Computed values

GaAl3SbPAs2 in Imm2, Imm2 order with 50% unlike pairs by DFT (PBEsol) -> ΔE<sub>f</sub> -0.32 eV per atom
CuAgPdO<sub>4</sub> in Imma, (001)-plane biaxial strain: +0.5% by r2SCAN meta-GGA -> cell volume per atom 11.9 Å³/atom
IrMo<sub>4</sub> in I4/m by DFT (PBEsol) -> cell volume per atom 15.1 Å³/atom
spinel CoCr2O4 in Fd-3m by r2SCAN meta-GGA (remark: not the ground state) -> ΔE<sub>f</sub> -2.11 eV per atom; vs measured: formation enthalpy = -1430 kJ/mol (298 K, thermochemical tables)
Zr<sub>2</sub>Ti<sub>2</sub>O in P4/mmm, ε<sub>biax</sub> = +1.6% in the (110) plane, all other strains zero by r2SCAN meta-GGA -> electronic density of states near the Fermi level (within about 0.2 eV) 0.993 states/eV per atom, E(ε) − E(0) 8.237 meV/atom, mean in-plane normal stress in the tension-positive convention 4.977 GPa
Si<sub>2</sub>CSn in Ama2 by HSE06 hybrid DFT -> electronic density of states near the Fermi level (within about 0.2 eV) 0.272 states/eV per atom
Mn2FeIr2CoGa2 in P-4m2 by DFT (PBEsol) -> bulk modulus K 232 GPa
Hf2Cu2PbSiAs2 in P-4m2 by PET-OMat-S (machine-learned potential) -> cell volume per atom 17.6 Å³/atom
MoWB4 in R-3m, R-3m order with 0% unlike pairs by r2SCAN meta-GGA -> ΔE<sub>f</sub> -0.39 eV per atom
Ti2CrZn in P4/mmm by HSE06 hybrid DFT -> ΔE<sub>f</sub> 0.11 eV per atom
Co6AgRu2Al6 in Fmmm by r2SCAN meta-GGA (remark: doubtful: it includes the strain energy of another functional's geometry) -> ΔE<sub>f</sub> -0.38 eV per atom
monoclinic Cu<sub>2</sub>GeS<sub>3</sub>, ε<sub>biax</sub> = -3% in the (100) plane, all other strains zero by GLLB-SC -> computed band-gap energy 1.46 eV; vs measured: unstrained Cu2GeS3 (Cc): band gap = 1.65 eV (powder, 295 K, quantum-efficiency edge)
SrNa<sub>2</sub>O<sub>2</sub> in P-3m1 by RPA@r2SCAN (remark: doubtful: it includes the strain energy of another functional's geometry) -> ΔE<sub>f</sub> -2.05 eV per atom
AlGa<sub>2</sub>In<sub>3</sub>P<sub>6</sub> in Pm by DFT (PBEsol) -> ΔE<sub>f</sub> -0.32 eV per atom
Cd<sub>2</sub>TaTi<sub>3</sub>C<sub>2</sub> in P3m1, in the Ti<sub>3</sub>TaIn<sub>2</sub>C<sub>2</sub> lattice by DFT-LDA -> computed band-gap energy 0.00 eV
C<sub>12</sub>H<sub>16</sub>Cl<sub>4</sub>N<sub>2</sub>O<sub>6</sub>Pt in P-1 by r2SCAN+D3(BJ) -> a 6.897 Å, unit-cell parameter b 8.447 Å, lattice parameter c 8.768 Å, calculated density 2.303 g/cc, avg. NN distance r<sub>NN</sub> 1.231 Å, minimum first-shell distance around C 1.080 Å; vs measured: a = 6.955, b = 8.519, c = 8.979 Å (173 K, X-ray diffraction, on the paper's own axes)
Kr in P6<sub>3</sub>/mmc by G0W0+BSE -> binding energy of the first direct exciton 2.085 eV, energy of the lowest optically active exciton 9.593 eV, 589 nm refractive index with excitonic contributions included 1.363; vs measured: Kr (fcc, Fm-3m): exciton binding energy = 1.53 eV (Wannier series Rydberg from n>1 states; n=1 exciton deviates, exciton series spectra); Kr (solid, Fm-3m): refractive index = 1.367 (at 589 nm, 67 K)
C6H6N2OS2 in P21, at 1 GPa by vdW-DF2 -> computed E<sub>g</sub> (direct) 1.595 eV
Ga<sub>2</sub>B<sub>2</sub>N<sub>3</sub>P in R3m by r2SCAN meta-GGA -> hole effective mass (harmonic mean over directions) 0.378 mₑ
WTi3O8 in Immm by r2SCAN meta-GGA -> electronic density of states near the Fermi level (within about 0.4 eV) 0.378 states/eV per atom, spin polarization near the Fermi level 58.77 %, largest atomic spin magnetic moment 0.917 Bohr magnetons
Sn<sub>3</sub>Pd in Cmce, (001)-plane biaxial strain: -0.5% by DFT (PBEsol) -> electronic density of states near the Fermi level (within about 0.4 eV) 0.365 states/eV per atom, E(ε) − E(0) 0.573 meV/atom, mean in-plane normal stress in the tension-positive convention -0.679 GPa
V<sub>2</sub>TaHfO<sub>8</sub> in C2/m by DFT (PBEsol) -> electronic density of states near the Fermi level (within about 0.4 eV) 0.493 states/eV per atom, spin polarization near the Fermi level 99.36 %, largest atomic spin magnetic moment 1.427 Bohr magnetons
CO<sub>2</sub>-III in Cmce by HSE06+D3 -> calculated density 1.606 g/cc, avg. NN distance r<sub>NN</sub> 1.162 Å, lattice parameter c 6.561 Å, minimum pair distance r<sub>min</sub> around C sites 1.162 Å; vs measured: CO2 (solid, Pa-3): density = 1.6 g/cm³
ordered Mg<sub>0.5</sub>Cd<sub>0.5</sub>CoNiIn in P-4m2, under 8 GPa pressure by DFT (PBEsol) -> a 4.152 Å, lattice parameter c 6.276 Å, calculated density 9.235 g/cc, avg. NN distance r<sub>NN</sub> 2.592 Å, minimum first-shell distance around Ni 2.582 Å, d<sub>max</sub> from Ni to its first coordination shell 2.622 Å
La<sub>3</sub>MgO in Pmmm by optB86b-vdW -> cell volume per atom 26.8 Å³/atom
IrLa<sub>2</sub>Ba in R-3m, (0001)-plane biaxial strain: +1% by DFT (PBEsol) -> cell volume per atom 39.0 Å³/atom
CdSe in P4<sub>2</sub>/mnm, (100)-plane biaxial strain: +3% by Stillinger-Weber (force field) -> E(ε) − E(0) 13.35 meV/atom, mean in-plane normal stress in the tension-positive convention 2.361 GPa
AuAg<sub>2</sub>Sb<sub>4</sub> in C2/m, ε<sub>biax</sub> = +1% in the (001) plane, all other strains zero by HISS (remark: doubtful: a control may not isolate what it is meant to, or may not be quite as described) -> electronic density of states near the Fermi level (within about 0.2 eV) 0.408 states/eV per atom
VOF2 in Imm2, spins parallel by rev-vdW-DF2 -> computed band-gap energy 0.54 eV
Cd2N in Pbcn by HSE03 -> computed band-gap energy 0.00 eV
Pt4CoRuCu8 in P2/m by SOGGA (remark: doubtful: it includes the strain energy of another functional's geometry) -> ΔE<sub>f</sub> 0.01 eV per atom
In5Al2Sb7 in I-4m2 by PET-OMat-S (machine-learned potential) -> G<sub>VRH</sub> 19.62 GPa, VRH Young's modulus 50.69 GPa, elastic modulus C<sub>11</sub> 69.67 GPa, elastic modulus C<sub>12</sub> 19.68 GPa, elastic modulus C<sub>13</sub> 31.81 GPa, elastic modulus C<sub>33</sub> 59.76 GPa